Simulation summary

Q: What does r2SCAN give for LiDyO2 in Pnma?
A: The volume is 12 Å³ per atom.
When LiDyO2 (P21/c) is measured, the volume is 13.18 Å³/atom (diffraction).

Task: estimate the r2SCAN result for Pd6B in C2/c.
Answer: volume 14 Å³ per atom

Task: estimate the r2SCAN result for MgNb4Sn2Ge in I4/mcm.
Answer: volume 18 Å³ per atom

Task: estimate the r2SCAN result for L21 ScNi2In.
Answer: volume 15 Å³ per atom

Task: estimate the r²SCAN+rVV10 result for V2CS2 in P-3m1.
Answer: volume 14 Å³ per atom

Task: estimate the r²SCAN+rVV10 result for PbCuBr3 in Cmcm.
Answer: volume 27 Å³ per atom

Q: What does PBE give for CsLa2Au3Ge3 in P-6m2?
A: The volume is 28 Å³ per atom.

Q: What does r2SCAN give for TiPt2Zn in Fm-3m?
A: The volume is 15 Å³ per atom.

Q: What does vdW-DF-cx give for PbAc2I2 in P-3m1?
A: The volume is 43 Å³ per atom.

Task: estimate the r²SCAN+rVV10 result for ZrGeTe in P4/nmm (no spin).
Answer: volume 23 Å³ per atom
Experimentally, ZrGeTe (P4/nmm) has a volume of 21.42 Å³/atom (diffraction).

Q: What does r²SCAN+rVV10 give for KLiS in P4/nmm?
A: The volume is 21 Å³ per atom.

Q: What does PBEsol give for Ba2YTaO6 in I4/m?
A: The volume is 15 Å³ per atom.

Task: estimate the r²SCAN+U result for CuMoO4 in I-4.
Answer: volume 16 Å³ per atom
In the lab, CuMoO4 (P-1) shows a volume of 12.68 Å³/atom (diffraction).

Task: estimate the r²SCAN+rVV10 result for Li2PbCl6 in C2/m.
Answer: volume 23 Å³ per atom

Q: What does PBE give for B2 LiMg in Pm-3m?
A: The volume is 20 Å³ per atom.

Task: estimate the r2SCAN result for NpAsTe in P2_1/m.
Answer: volume 27 Å³ per atom

Q: What does HSE06 give for NaLiS in P4/nmm?
A: The volume is 17 Å³ per atom.

Q: What does LDA give for Al2V2Re2O15 in R-3m?
A: The volume is 15 Å³ per atom.

Q: What does r2SCAN give for YNbO4 in I4_1/amd?
A: The volume is 15 Å³ per atom.
Experimentally, YNbO4 (C2/c) has a volume of 12.22 Å³/atom (diffraction).

Q: What does r2SCAN give for YPd2Sb in Fm-3m?
A: The volume is 19 Å³ per atom.

Q: What does r²SCAN+D4 give for Li2SeO4 in Fddd?
A: The volume is 11 Å³ per atom.
Experimentally, Li2SeO4 (R-3) has a volume of 12.41 Å³/atom (diffraction).

Q: What does r2SCAN give for cubic BaSnO3 in Pm-3m?
A: The volume is 14 Å³ per atom.
Experiment gives it a volume of 13.87 Å³/atom (diffraction).

Task: estimate the r2SCAN result for LaCo2B2C in I4/mmm (spin polarization neglected).
Answer: volume 11 Å³ per atom

Q: What does BEEF-vdW give for Sc2HCl in P3m1?
A: The volume is 17 Å³ per atom.